Simulation summary

GW (G0W0@PBEsol) predicts that AlAs2Sc (P3m1, trigonal) (at 4 GPa) has a calculated band gap of 2.23 eV. HSE06@PBE predicts that AlGaSb2 (P-4m2, tetragonal) has a calculated smallest direct gap of 1.233 eV. In experiments on MgO4Zn3 (alloy, P63mc), the band gap is 3.83 eV (film, optical absorption). HSEsol predicts that MgO4Zn3 (Pmc21, orthorhombic) (Pmc21 order with 33% unlike pairs) has a calculated band gap of 2.76 eV. SevenNet-l3i5 (machine-learned potential) predicts that MoVSe4 (Cmmm) (remark: doubtful: it relaxed to a cell whose proportions differ from the given one's by over 8%) has a formation energy of -0.34 eV per atom. DFT (PBEsol) predicts that Mo2O12ReW (I4mm, tetragonal) (+2.4% uniaxial strain along [001]) (remark: doubtful) has a density of states within about 0.4 eV of the Fermi level of 0.140 states/eV per atom and an energy relative to the unstrained cell of 2.976 meV/atom. GFN1-xTB (tight binding) gives W4S7Se (P3m1) a volume of 17.3 Å³ per atom. DFT (PBE) predicts that FeNbSi (Pnma, orthorhombic) has a volume of 13.6 Å³ per atom. Measurements on unstrained AlP (F-43m) find a density of 2.42 g/cm³. DFT (PBEsol) predicts that wurtzite aluminium phosphide (+3% uniaxial strain along [11-20]) has a lattice constant a of 3.859 Å, a lattice constant c of 6.305 Å, a density of 2.321 g/cm³, a mean distance to the nearest neighbour of 2.367 Å, a shortest distance from P to its first shell of neighbours of 2.367 Å and a longest distance from P to its first shell of neighbours of 2.388 Å.